Relaxed structures from a DFT study of interstitial Li in YOF (R-3m)

They can include metastable forms and reference structures, such as a clean host or a free molecule. Learned potentials proposed many of the starting structures, and made any amorphous part.

A periodic cell (F22LiO22Y22, charge +1), relaxed in r2SCAN:
67
Lattice="7.5924 -6.5752 0 -7.5924 -2.1917 6.2998 -1.8981 -7.6711 -6.2998" pbc="T T T"
F -0.008 -8.842 -5.632
Y 3.797 -13.157 -4.554
Y -1.961 -9.842 -4.515
Y 1.955 -9.845 -4.511
O -0.001 -10.977 -4.094
O 3.799 -10.978 -3.996
O -1.904 -7.674 -3.997
O 1.896 -7.68 -4.001
O 0.002 -13.174 -2.266
O -5.691 -9.877 -2.294
O -1.9 -9.883 -2.28
O 1.889 -9.876 -2.275
O 5.687 -9.877 -2.298
O -3.791 -6.586 -2.274
O -0.001 -6.6 -2.293
Y -0.057 -4.432 -1.783
Y -3.804 -10.98 -1.722
Y -0.004 -10.977 -1.734
Y 3.793 -10.977 -1.713
Y -5.673 -7.686 -1.709
Y -1.899 -7.685 -1.716
Y 1.895 -7.681 -1.721
Y 5.688 -7.697 -1.736
F -1.904 -12.07 -0.686
F 1.895 -12.068 -0.67
F -7.596 -8.796 -0.677
F -3.797 -8.792 -0.682
F -0.005 -8.783 -0.683
F 3.796 -8.783 -0.682
F -1.885 -5.485 -0.671
F 1.897 -5.43 -0.653
F 0.05 -2.238 -0.658
F -5.755 -12.1 -0.649
Li 1.905 -3.343 0.033
F -1.9 -14.262 0.689
F -3.808 -10.983 0.682
F -0.006 -10.978 0.674
F -5.694 -7.69 0.691
F -1.905 -7.682 0.684
F 1.898 -7.688 0.678
F 5.701 -7.691 0.683
F -3.796 -4.4 0.69
F 0.059 -4.363 0.661
F 3.734 -4.365 0.66
Y -1.899 -12.069 1.72
Y -7.592 -8.788 1.726
Y -3.798 -8.785 1.724
Y -0.023 -8.789 1.721
Y 3.8 -8.787 1.725
Y -5.696 -5.494 1.744
Y -1.894 -5.49 1.727
Y 1.9 -5.573 1.808
O -1.907 -9.884 2.285
O 1.89 -9.879 2.284
O -7.588 -6.593 2.282
O -3.796 -6.586 2.284
O -0.011 -6.597 2.3
O 3.811 -6.596 2.304
O -1.906 -3.31 2.299
O -3.796 -8.793 4.004
O -0.019 -8.778 4.005
O -1.896 -5.491 4.008
O -5.694 -5.496 4.097
Y -3.741 -6.629 4.52
Y -5.701 -3.238 4.519
Y -0.012 -6.591 4.586
F -1.91 -7.682 5.628

A periodic cell (F22LiO22Y22, charge -1), relaxed in r2SCAN with forces of up to 0.10 eV/Å left:
67
Lattice="7.5924 -6.5752 0 -7.5924 -2.1917 6.2998 -1.8981 -7.6711 -6.2998" pbc="T T T"
F -0.004 -8.812 -5.652
Y 3.836 -13.126 -4.572
Y -1.966 -9.838 -4.531
Y 1.94 -9.842 -4.526
O -0.008 -10.939 -4.11
O 3.798 -10.948 -4.007
O -1.887 -7.664 -4.001
O 1.893 -7.666 -4.012
O -1.901 -9.85 -2.284
O 1.901 -9.856 -2.285
O 5.688 -9.878 -2.297
O -3.785 -6.568 -2.28
O 0.001 -6.582 -2.29
O 0.007 -13.027 -2.231
O -5.591 -9.92 -2.236
Y -5.77 -7.722 -1.794
Y -0.044 -4.405 -1.777
Y -3.771 -10.996 -1.73
Y 3.785 -10.979 -1.714
Y -0.005 -10.92 -1.74
Y -1.921 -7.667 -1.709
Y 1.893 -7.662 -1.737
Y 5.648 -7.701 -1.731
F -1.915 -12.05 -0.671
F 1.916 -12.046 -0.66
F -3.781 -8.771 -0.671
F 3.779 -8.774 -0.681
F -0.001 -8.748 -0.682
F -1.885 -5.476 -0.683
F 0.059 -2.246 -0.654
F -5.747 -12.099 -0.639
F -7.599 -8.769 -0.608
F 1.895 -5.435 -0.646
Li 1.905 -3.308 0.013
F 1.898 -7.675 0.604
F 0.048 -4.345 0.639
F 3.729 -4.333 0.648
F -1.886 -14.241 0.677
F -3.816 -10.966 0.681
F -0.022 -10.971 0.656
F -5.698 -7.694 0.676
F -1.916 -7.673 0.666
F 5.721 -7.682 0.659
F -3.785 -4.389 0.667
Y -1.891 -12.038 1.71
Y -7.591 -8.779 1.734
Y -3.777 -8.775 1.706
Y -5.693 -5.522 1.734
Y -1.927 -5.443 1.725
Y 0.07 -8.722 1.791
Y 3.706 -8.719 1.796
Y 1.9 -5.66 1.84
O 1.885 -9.99 2.23
O -0.11 -6.524 2.233
O 3.912 -6.523 2.236
O -1.914 -9.874 2.277
O -7.6 -6.585 2.28
O -3.796 -6.591 2.278
O -1.904 -3.281 2.291
O -3.812 -8.775 3.999
O -1.895 -5.488 4.005
O -0.121 -8.825 4.06
O -5.69 -5.505 4.103
Y -3.732 -6.602 4.524
Y 0.086 -6.63 4.502
Y -5.702 -3.118 4.46
F -1.927 -7.661 5.638

A periodic cell (F22LiO22Y22, atomic moments summing to 0.6 μB), relaxed in r2SCAN with forces of up to 0.15 eV/Å left:
67
Lattice="7.5924 -6.5752 0 -7.5924 -2.1917 6.2998 -1.8981 -7.6711 -6.2998" pbc="T T T"
F -0.004 -8.835 -5.643
Y 3.82 -13.145 -4.569
Y 1.946 -9.853 -4.518
Y -1.963 -9.849 -4.521
O -0.006 -10.97 -4.104
O 3.801 -10.968 -4
O -1.894 -7.677 -3.997
O 1.896 -7.68 -4.002
O -5.622 -9.914 -2.258
O -1.899 -9.875 -2.282
O 1.895 -9.871 -2.282
O 5.683 -9.888 -2.294
O -3.79 -6.586 -2.276
O -0.001 -6.598 -2.289
O 0.006 -13.085 -2.247
Y -5.725 -7.711 -1.754
Y -0.053 -4.425 -1.775
Y -3.784 -10.999 -1.717
Y -0.002 -10.951 -1.73
Y 3.784 -10.986 -1.709
Y -1.91 -7.685 -1.709
Y 1.892 -7.677 -1.722
Y 5.667 -7.71 -1.722
F -1.908 -12.071 -0.675
F 1.907 -12.067 -0.664
F -3.791 -8.784 -0.674
F -0.004 -8.768 -0.673
F 3.783 -8.786 -0.672
F -1.889 -5.488 -0.678
F 0.056 -2.248 -0.652
F -5.752 -12.104 -0.645
F -7.596 -8.788 -0.635
F 1.897 -5.443 -0.644
Li 1.9 -3.331 0.016
F 1.897 -7.686 0.643
F -1.889 -14.26 0.68
F -3.811 -10.982 0.686
F -0.012 -10.978 0.673
F -5.695 -7.702 0.681
F -1.908 -7.687 0.682
F 5.708 -7.697 0.676
F -3.791 -4.399 0.684
F 0.057 -4.366 0.652
F 3.729 -4.359 0.657
Y -1.891 -12.061 1.715
Y -7.591 -8.794 1.731
Y -3.788 -8.786 1.717
Y -5.696 -5.52 1.737
Y -1.915 -5.472 1.725
Y 0.027 -8.761 1.765
Y 3.746 -8.757 1.769
Y 1.9 -5.636 1.828
O 1.888 -9.963 2.259
O -1.909 -9.885 2.285
O -7.595 -6.599 2.289
O -3.799 -6.596 2.289
O -0.079 -6.559 2.268
O 3.881 -6.557 2.269
O -1.908 -3.3 2.297
O -3.804 -8.793 4.005
O -0.088 -8.819 4.04
O -1.892 -5.5 4.01
O -5.693 -5.505 4.112
Y -3.734 -6.622 4.527
Y 0.045 -6.619 4.541
Y -5.701 -3.173 4.487
F -1.916 -7.678 5.633

A periodic cell (F22LiO22Y22, charge -1), relaxed in r2SCAN with forces of up to 0.13 eV/Å left:
67
Lattice="7.5924 -6.5752 0 -7.5924 -2.1917 6.2998 -1.8981 -7.6711 -6.2998" pbc="T T T"
F -0.006 -8.747 -5.651
Y 3.754 -13.25 -4.551
Y 1.872 -9.887 -4.628
Y -1.993 -9.759 -4.522
O -0.045 -10.947 -4.074
O 1.898 -7.666 -4.055
O -1.805 -7.566 -4.102
O 3.776 -10.944 -4.05
O -0.016 -13.162 -2.315
O -1.803 -9.929 -2.27
O 1.882 -9.855 -2.347
O 5.673 -9.831 -2.335
O -3.878 -6.446 -2.303
O 0.007 -6.566 -2.207
Y -2.111 -7.755 -1.9
Y 0.018 -10.983 -1.765
Y -3.784 -10.862 -1.825
Y 3.776 -10.926 -1.764
Y -5.64 -7.745 -1.84
Y 1.928 -7.699 -1.812
Y 5.669 -7.666 -1.769
Y -0.016 -4.324 -1.828
F -1.937 -5.516 -0.772
F 1.942 -5.434 -0.776
F -5.738 -12.106 -0.693
F -1.904 -12.06 -0.707
F 1.881 -12.023 -0.691
F -7.616 -8.754 -0.704
F -0.025 -8.751 -0.708
F 3.73 -8.737 -0.655
F -3.798 -8.75 -0.63
F -0.009 -2.292 -0.642
Li -0.148 -6.66 -0.182
F 1.65 -7.524 0.539
F -0.027 -4.726 0.516
F -1.927 -14.228 0.638
F -3.823 -10.958 0.624
F -5.692 -7.655 0.635
F 5.697 -7.669 0.564
F -1.813 -7.615 0.589
F -0.013 -10.957 0.664
F -3.792 -4.404 0.665
F 3.788 -4.4 0.675
Y -1.951 -12.072 1.667
Y -3.812 -8.777 1.701
Y -7.564 -8.733 1.692
Y -5.691 -5.456 1.67
Y 1.864 -5.445 1.744
Y 0.008 -8.834 1.752
Y 3.927 -8.74 1.788
Y -1.959 -5.52 1.766
O -1.923 -9.858 2.235
O 1.91 -9.834 2.237
O -7.614 -6.559 2.238
O 3.647 -6.577 2.182
O -1.846 -3.416 2.183
O -3.83 -6.606 2.27
O -0.043 -6.629 2.291
O -5.706 -5.465 3.938
O -3.788 -8.785 3.966
O -0.025 -8.812 4.013
O -1.922 -5.475 4
O -3.891 -2.283 4.049
Y -3.809 -6.57 4.555
Y -0.016 -6.574 4.561
Y -5.721 -3.313 4.567
F -1.926 -7.671 5.579

A periodic cell (F22LiO22Y22, charge -1), relaxed in r2SCAN with forces of up to 0.15 eV/Å left:
67
Lattice="7.5924 -6.5752 0 -7.5924 -2.1917 6.2998 -1.8981 -7.6711 -6.2998" pbc="T T T"
Li 5.564 -14.096 -6.183
F -0.109 -8.703 -5.67
Y 1.904 -9.965 -4.488
Y -1.951 -9.904 -4.519
Y 3.605 -13.042 -4.432
O -0.09 -10.886 -4.065
O 3.905 -10.876 -4.07
O -1.903 -7.663 -4.086
O 1.894 -7.678 -4.005
O -0.108 -13.197 -2.254
O -5.704 -9.869 -2.293
O -1.912 -9.892 -2.28
O 5.688 -9.872 -2.299
O -0.004 -6.557 -2.284
O 1.903 -9.738 -2.22
O -3.695 -6.644 -2.218
Y 0.104 -11.006 -1.799
Y 3.698 -11.018 -1.797
Y -1.872 -7.712 -1.752
Y 5.627 -7.723 -1.775
Y -5.712 -7.572 -1.799
Y -3.822 -10.942 -1.712
Y 1.892 -7.632 -1.703
Y -0.032 -4.37 -1.71
F -1.928 -12.078 -0.666
F -5.724 -12.039 -0.658
F -7.632 -8.781 -0.67
F -3.81 -8.777 -0.68
F -0.023 -8.76 -0.659
F 3.816 -8.745 -0.666
F -1.891 -5.472 -0.671
F 1.892 -5.46 -0.67
F -0.009 -2.189 -0.687
F 1.879 -12.072 -0.613
F -1.9 -14.362 0.63
F 5.775 -7.652 0.632
F 3.79 -4.376 0.595
F 0.008 -10.951 0.668
F -3.801 -10.937 0.675
F -5.708 -7.682 0.681
F -1.918 -7.678 0.679
F 1.87 -7.686 0.677
F -3.825 -4.4 0.661
F -0.017 -4.384 0.687
Y -1.863 -12.032 1.707
Y -3.819 -8.78 1.7
Y 3.776 -8.815 1.719
Y -0.004 -8.748 1.731
Y -5.704 -5.484 1.735
Y -1.916 -5.492 1.7
Y -7.535 -8.753 1.777
Y 1.986 -5.42 1.789
O 3.77 -6.714 2.228
O 1.863 -9.865 2.3
O -1.896 -9.849 2.281
O -7.589 -6.573 2.291
O -3.818 -6.581 2.271
O -0.026 -6.58 2.277
O -1.934 -3.316 2.29
O -3.8 -8.756 3.993
O -5.698 -5.485 4.007
O -1.951 -5.469 4
O -0.023 -8.771 4.124
Y -3.816 -6.574 4.546
Y -0.057 -6.517 4.511
Y -5.655 -3.294 4.557
F -1.884 -7.71 5.666

A periodic cell (F22LiO22Y22, atomic moments summing to 0.6 μB), relaxed in r2SCAN with forces of up to 0.28 eV/Å left:
67
Lattice="7.5924 -6.5752 0 -7.5924 -2.1917 6.2998 -1.8981 -7.6711 -6.2998" pbc="T T T"
F -0.016 -8.793 -5.636
Y -1.897 -9.866 -4.576
Y 1.875 -9.896 -4.581
Y 3.816 -13.152 -4.526
O -0.023 -10.967 -4.004
O 3.763 -10.978 -4.02
O -1.923 -7.693 -4.014
O 1.871 -7.705 -4.028
O -0.039 -13.162 -2.283
O -1.911 -9.877 -2.277
O 1.864 -9.895 -2.303
O 5.673 -9.91 -2.318
O -5.713 -9.808 -2.256
O -3.818 -6.595 -2.291
O -0.036 -6.612 -2.311
O 3.761 -6.603 -2.188
Y -3.851 -11.01 -1.763
Y 1.823 -7.722 -1.785
Y 5.708 -7.734 -1.767
Y -0.037 -10.976 -1.71
Y 3.768 -10.972 -1.737
Y -5.724 -7.666 -1.74
Y -1.935 -7.702 -1.719
Y -0.047 -4.432 -1.734
F -1.928 -12.082 -0.682
F 1.867 -12.062 -0.68
F -7.629 -8.793 -0.691
F -3.815 -8.785 -0.677
F 0.004 -8.766 -0.661
F 3.81 -8.81 -0.704
F -1.932 -5.51 -0.678
F 1.891 -5.509 -0.67
F -0.063 -2.202 -0.662
F -5.716 -12.094 -0.645
Li 3.688 -6.611 0.088
F 2.063 -7.629 0.576
F 3.758 -4.488 0.638
F -3.821 -4.417 0.64
F -1.929 -14.277 0.682
F -3.823 -10.995 0.67
F -0.047 -10.979 0.677
F -5.731 -7.702 0.661
F -1.928 -7.702 0.679
F 5.558 -7.637 0.652
F -0.02 -4.412 0.679
Y -1.915 -12.089 1.709
Y -7.611 -8.781 1.703
Y -3.831 -8.814 1.725
Y -0.068 -8.784 1.727
Y -5.69 -5.479 1.754
Y -1.975 -5.478 1.755
Y 1.799 -5.455 1.787
Y -3.816 -2.358 1.819
O 1.79 -9.836 2.245
O 3.755 -6.578 2.216
O -1.94 -9.894 2.289
O -3.835 -6.683 2.251
O -7.618 -6.609 2.271
O -0.023 -6.612 2.275
O -1.836 -3.275 2.263
O -0.028 -8.806 4.003
O -5.809 -5.524 4.026
O -1.85 -5.541 4.019
Y -3.831 -6.476 4.476
Y -5.679 -3.335 4.529
Y -0.02 -6.63 4.575
F -1.954 -7.71 5.637

A periodic cell (F22LiO22Y22, charge -1), relaxed in r2SCAN with forces of up to 0.13 eV/Å left:
67
Lattice="7.5924 -6.5752 0 -7.5924 -2.1917 6.2998 -1.8981 -7.6711 -6.2998" pbc="T T T"
F -0.031 -8.813 -5.627
Y 3.773 -13.18 -4.556
Y -1.979 -9.887 -4.57
Y 1.929 -9.833 -4.517
O -0.011 -10.982 -4.126
O 3.758 -10.998 -4.004
O -1.935 -7.695 -4.02
O 1.86 -7.69 -4.003
O -0.013 -13.171 -2.287
O -5.705 -9.869 -2.296
O -1.904 -9.892 -2.312
O 1.857 -9.904 -2.28
O 5.657 -9.889 -2.304
O -3.817 -6.595 -2.282
O -0.048 -6.603 -2.301
O 3.651 -6.69 -2.244
Y 5.653 -7.603 -1.817
Y -0.09 -4.42 -1.772
Y -0.037 -11.002 -1.739
Y 3.78 -10.972 -1.709
Y -3.817 -10.938 -1.73
Y -5.718 -7.69 -1.708
Y -1.929 -7.696 -1.749
Y 1.82 -7.714 -1.71
F -1.915 -12.074 -0.688
F 1.879 -12.081 -0.679
F -7.617 -8.795 -0.693
F -3.809 -8.778 -0.679
F -0.053 -8.799 -0.679
F 3.765 -8.809 -0.682
F -1.926 -5.498 -0.686
F 0.039 -2.258 -0.658
F -5.821 -12.122 -0.628
F 1.849 -5.426 -0.64
Li 2.079 -3.42 -0.13
F -0.023 -10.996 0.645
F -1.924 -7.686 0.601
F 3.734 -4.391 0.627
F -1.929 -14.293 0.664
F -3.859 -11.002 0.659
F -5.742 -7.714 0.664
F 1.882 -7.689 0.667
F 5.68 -7.708 0.654
F -3.823 -4.394 0.669
F -0.009 -4.382 0.658
Y -1.931 -12.124 1.698
Y -7.603 -8.807 1.704
Y 3.778 -8.812 1.703
Y -5.763 -5.469 1.742
Y -3.737 -8.737 1.784
Y -0.143 -8.74 1.788
Y -1.925 -5.603 1.786
Y 1.914 -5.561 1.774
O -1.94 -10.016 2.212
O -3.94 -6.533 2.204
O 0.063 -6.546 2.24
O 1.868 -9.869 2.273
O -7.626 -6.621 2.279
O 3.805 -6.615 2.294
O -1.932 -3.306 2.285
O 0.051 -8.854 4.047
O -5.724 -5.519 4.091
O -1.915 -5.366 4.057
Y -3.637 -6.717 4.413
Y -0.128 -6.655 4.498
Y -5.692 -3.273 4.506
F -1.929 -7.705 5.692

A periodic cell (F44LiO44Y44, charge +1), relaxed in r2SCAN with forces of up to 0.12 eV/Å left:
133
Lattice="-1.8981 -1.0959 12.5995 -11.3886 2.1917 -6.2998 3.7962 -10.9587 -6.2998" pbc="T T T"
O -7.595 -8.765 -10.307
O -5.697 -7.678 -8.596
O -7.593 -4.384 -8.495
Y -5.638 -5.513 -8.084
Y -7.596 -8.768 -8.03
Y -3.796 -8.775 -8.03
F -1.9 -9.862 -6.982
F -3.81 -6.568 -6.981
F -7.594 -6.509 -6.953
F -9.438 -3.315 -6.958
Li -7.586 -4.418 -6.275
F -7.595 -8.754 -5.612
F -3.801 -8.763 -5.613
F -0.002 -8.762 -5.608
F -1.905 -5.479 -5.613
F -9.43 -5.442 -5.642
F -5.757 -5.446 -5.642
F -7.595 -2.251 -5.636
F -9.488 1.094 -5.614
Y -5.688 -9.87 -4.561
Y -1.902 -9.859 -4.562
Y 1.896 -9.872 -4.574
Y -3.798 -6.579 -4.563
Y -0.013 -6.566 -4.574
Y -7.592 0.003 -4.564
Y -7.595 -6.65 -4.507
Y -9.548 -3.25 -4.515
Y -5.636 -3.252 -4.515
O -7.592 -4.386 -4.105
O -5.69 -7.675 -3.997
O -1.906 -7.664 -4.007
O 1.899 -7.665 -4.011
O -3.792 -4.388 -4.001
O -9.491 -1.087 -3.997
O -5.694 -1.088 -4.001
O -5.695 -9.867 -2.285
O -1.894 -9.858 -2.286
O 1.897 -9.867 -2.294
O -7.594 -6.571 -2.281
O -3.799 -6.576 -2.287
O -0.008 -6.569 -2.295
O -9.485 -3.288 -2.284
O -5.698 -3.291 -2.286
O -1.894 -3.293 -2.289
O -11.39 0.008 -2.286
O -7.592 0.001 -2.287
O -3.796 0.001 -2.288
Y 1.838 -7.702 -1.782
Y -9.504 -7.674 -1.715
Y -5.685 -7.678 -1.718
Y -1.908 -7.668 -1.73
Y -7.593 -4.383 -1.743
Y -3.786 -4.391 -1.721
Y -0.001 -4.379 -1.733
Y -9.49 -1.08 -1.718
Y -5.695 -1.085 -1.72
Y -1.897 -1.099 -1.733
F -7.595 -8.766 -0.684
F -3.796 -8.766 -0.683
F 0.01 -8.758 -0.68
F -9.489 -5.476 -0.671
F -5.696 -5.479 -0.689
F -1.894 -5.478 -0.681
F -7.593 -2.194 -0.688
F -3.797 -2.196 -0.687
F 0.002 -2.195 -0.682
F -9.496 1.099 -0.679
F -0.001 -10.953 0.689
F -9.493 -7.668 0.693
F -5.697 -7.672 0.687
F -1.895 -7.671 0.688
F -7.594 -4.384 0.675
F -3.796 -4.386 0.686
F 0.01 -4.388 0.687
F -9.49 -1.096 0.691
F -5.696 -1.095 0.686
F -1.899 -1.095 0.687
Y -7.595 -8.781 1.723
Y -3.796 -8.768 1.737
Y -0.003 -8.765 1.739
Y -9.491 -5.478 1.747
Y -5.689 -5.472 1.72
Y -1.906 -5.482 1.738
Y -11.398 -2.184 1.726
Y -7.583 -2.188 1.722
Y -3.796 -2.191 1.736
Y -0.004 -2.182 1.736
O -5.696 -9.868 2.291
O -1.893 -9.856 2.295
O 1.888 -9.864 2.303
O -7.598 -6.573 2.285
O -3.799 -6.574 2.291
O -0.003 -6.577 2.302
O -9.491 -3.292 2.289
O -5.697 -3.289 2.288
O -1.895 -3.289 2.293
O -11.39 0.006 2.291
O -7.592 -0.001 2.294
O -3.798 0.001 2.294
O -3.802 -8.764 4.013
O 0.001 -8.763 4.017
O -5.692 -5.475 4.002
O -1.896 -5.479 4.014
O -11.394 -2.187 4.003
O -7.586 -2.191 4.004
O -3.803 -2.196 4.011
Y -9.491 -3.222 4.521
Y -1.9 -9.861 4.569
Y -3.79 -6.571 4.567
Y -0.006 -6.58 4.584
Y -5.694 -3.288 4.566
Y -1.9 -3.285 4.568
Y -11.396 0.007 4.567
Y -7.586 0.006 4.569
Y -3.801 -0.01 4.569
F -0.001 -10.958 5.619
F -1.901 -7.667 5.619
F -7.65 -4.415 5.646
F -3.801 -4.383 5.618
F 0.002 -4.38 5.616
F -9.49 -1.108 5.618
F -5.695 -1.099 5.616
F -1.9 -1.092 5.618
F 0 -6.573 6.993
F -5.706 -3.293 6.985
F -1.9 -3.285 6.988
F -7.593 -0.001 6.987
Y -3.789 -4.385 8.034
Y -5.691 -1.083 8.036
Y -1.907 -1.101 8.037
O -1.898 -5.477 8.591
O -3.802 -2.195 8.591
O -1.901 -1.093 10.312

A periodic cell (F44LiO44Y44, charge -1), relaxed in r2SCAN:
133
Lattice="-1.8981 -1.0959 12.5995 -11.3886 2.1917 -6.2998 3.7962 -10.9587 -6.2998" pbc="T T T"
O -7.585 -8.761 -10.323
O -5.713 -7.687 -8.589
O -7.583 -4.397 -8.473
Y -5.623 -5.515 -8.096
Y -7.601 -8.776 -8.045
Y -3.797 -8.767 -8.04
F -1.898 -9.863 -6.978
F -3.805 -6.569 -6.973
F -7.595 -6.522 -6.954
F -9.432 -3.315 -6.946
Li -7.576 -4.407 -6.288
F -5.748 -5.451 -5.653
F -9.432 -5.446 -5.65
F -7.593 -8.757 -5.632
F -3.795 -8.764 -5.626
F 0.001 -8.762 -5.617
F -1.897 -5.48 -5.627
F -7.59 -2.248 -5.649
F -9.487 1.098 -5.626
Y -5.692 -9.866 -4.55
Y -1.899 -9.859 -4.562
Y 1.897 -9.88 -4.575
Y -3.783 -6.582 -4.554
Y -0.001 -6.562 -4.566
Y -7.596 -0.002 -4.557
Y -7.598 -6.658 -4.502
Y -9.537 -3.249 -4.502
Y -5.63 -3.24 -4.5
O -7.582 -4.393 -4.128
O -5.67 -7.659 -4.015
O -1.889 -7.668 -4.017
O 1.905 -7.686 -4.028
O -3.794 -4.402 -4.015
O -9.506 -1.076 -4.008
O -5.693 -1.058 -4.014
O -5.681 -9.883 -2.274
O -1.884 -9.858 -2.281
O 1.895 -9.866 -2.292
O -7.588 -6.552 -2.266
O -3.804 -6.572 -2.277
O -0.025 -6.579 -2.287
O -9.51 -3.29 -2.269
O -5.695 -3.31 -2.267
O -1.878 -3.295 -2.281
O -11.385 -0.001 -2.283
O -7.586 0.013 -2.276
O -3.803 0.016 -2.28
Y 1.836 -7.696 -1.794
Y -7.599 -4.372 -1.754
Y -9.494 -7.676 -1.728
Y -5.693 -7.682 -1.734
Y -1.914 -7.669 -1.739
Y -3.781 -4.383 -1.731
Y 0.007 -4.382 -1.748
Y -9.482 -1.08 -1.725
Y -5.692 -1.09 -1.735
Y -1.911 -1.103 -1.748
F -7.594 -8.766 -0.674
F -3.796 -8.765 -0.676
F 0.01 -8.759 -0.677
F -9.496 -5.476 -0.661
F -5.69 -5.481 -0.681
F -1.894 -5.479 -0.674
F -7.591 -2.187 -0.679
F -3.797 -2.194 -0.676
F 0 -2.194 -0.676
F -9.497 1.098 -0.674
F -0.001 -10.954 0.677
F -9.489 -7.674 0.682
F -5.693 -7.674 0.677
F -1.897 -7.671 0.676
F -7.589 -4.378 0.663
F -3.791 -4.384 0.68
F 0.016 -4.391 0.677
F -9.483 -1.094 0.682
F -5.689 -1.095 0.675
F -1.9 -1.096 0.674
Y -7.584 -8.779 1.729
Y -3.797 -8.763 1.745
Y -0.013 -8.765 1.746
Y -5.692 -5.477 1.719
Y -1.903 -5.485 1.739
Y -11.397 -2.194 1.73
Y -7.572 -2.187 1.726
Y -3.789 -2.189 1.738
Y -0.008 -2.182 1.735
Y -9.496 -5.471 1.752
O -5.683 -9.874 2.281
O -1.901 -9.864 2.286
O 1.863 -9.856 2.287
O -7.609 -6.572 2.267
O -3.795 -6.561 2.278
O 0.002 -6.571 2.29
O -9.472 -3.274 2.271
O -5.679 -3.29 2.276
O -1.895 -3.296 2.283
O -11.384 -0.011 2.275
O -7.591 0 2.283
O -3.802 0.005 2.282
O -3.8 -8.777 4.021
O 0.005 -8.77 4.026
O -5.674 -5.462 4.007
O -1.903 -5.471 4.018
O -11.396 -2.169 4.011
O -7.59 -2.185 4.009
O -3.801 -2.204 4.014
Y -9.496 -3.225 4.506
Y -1.897 -9.857 4.564
Y -3.789 -6.576 4.555
Y -0.013 -6.585 4.574
Y -5.693 -3.283 4.553
Y -1.895 -3.283 4.563
Y -11.397 0.022 4.551
Y -7.579 0.009 4.562
Y -3.797 -0.011 4.56
F -0.002 -10.96 5.623
F -1.901 -7.668 5.626
F -7.649 -4.412 5.649
F -3.8 -4.38 5.621
F 0 -4.38 5.62
F -9.489 -1.11 5.623
F -5.689 -1.1 5.621
F -1.901 -1.094 5.623
F -0.002 -6.572 6.976
F -5.707 -3.29 6.968
F -1.898 -3.285 6.978
F -7.588 0.004 6.977
Y -3.798 -4.381 8.04
Y -5.684 -1.09 8.044
Y -1.893 -1.095 8.048
O -1.91 -5.467 8.573
O -3.783 -2.188 8.575
O -1.92 -1.106 10.323
